First-principles data

cubic Nd₃PaN₄ (space group Pm3̄m) | r2SCAN+rVV10 | mean atomic volume: 16 Å³ per atom
CaLaBe2Si2 (space group P-3m1) | r²SCAN | mean atomic volume: 20 Å³ per atom
shandite-type Rh₃Tl₂S₂ | r²SCAN | mean atomic volume: 19 Å³ per atom
rhombohedral GaAlO₃ (space group R3m) | r²SCAN | mean atomic volume: 10 Å³ per atom
Na3VO2F4 (space group P1), no spin | r2SCAN+rVV10 | mean atomic volume: 12 Å³ per atom
orthorhombic TlBr | r2SCAN+rVV10 | mean atomic volume: 33 Å³ per atom; vs lab value: TlBr (Pm-3m): volume 31.52 Å³/atom (diffraction)
cubic AcPt₃ (space group Pm3̄m) | PBEsol | mean atomic volume: 19 Å³ per atom
CuAu-ordered CuInS₂ | r2SCAN+rVV10 | mean atomic volume: 21 Å³ per atom; vs lab value: CuInS2 (I-42d): volume 21.04 Å³/atom (diffraction)
cubic Er₂Pd₆Be (space group Fm3̄m) | r²SCAN | mean atomic volume: 16 Å³ per atom
tetragonal YTh (space group P4/mmm) | r²SCAN | mean atomic volume: 33 Å³ per atom
PdGeS (space group Pca21) | r²SCAN | mean atomic volume: 17 Å³ per atom
tetragonal NbON (space group I4₁md) | optB86b-vdW | mean atomic volume: 13 Å³ per atom; vs lab value: NbON (P21/c): volume 10.65 Å³/atom (diffraction)
tetragonal Li₂Sn₃ (space group P4/mbm) | r²SCAN | mean atomic volume: 22 Å³ per atom
hexagonal Rh₃PbSn₂ (space group P6̄2m) | r²SCAN | mean atomic volume: 20 Å³ per atom
hexagonal LaCdTl (space group P6̄2m) | r²SCAN | mean atomic volume: 28 Å³ per atom
rhombohedral Li₄Ba₂Cu₅ (space group R3̄m) | r²SCAN | mean atomic volume: 24 Å³ per atom
triclinic HgVO₃ (space group P1̄) | r2SCAN+rVV10 | mean atomic volume: 14 Å³ per atom
rhombohedral NaICl₆ (space group R3̄) | r2SCAN+rVV10 | mean atomic volume: 27 Å³ per atom
trigonal Sc₂In₄O₉ (space group P3̄c1) | r²SCAN | mean atomic volume: 12 Å³ per atom
hexagonal Li₂NiP (space group P6₃/mmc) | PBE | mean atomic volume: 13 Å³ per atom
cubic AcH₃ (space group Fm3̄m) | r²SCAN | mean atomic volume: 12 Å³ per atom
KLi2(CO3)F (space group P6322) | HSE06+D3 | mean atomic volume: 12 Å³ per atom
Zn4Al4Mo3O16 (space group P63mc) | r²SCAN | mean atomic volume: 10 Å³ per atom
orthorhombic Ca₂Sn (space group Pnma) | r2SCAN+rVV10 | mean atomic volume: 31 Å³ per atom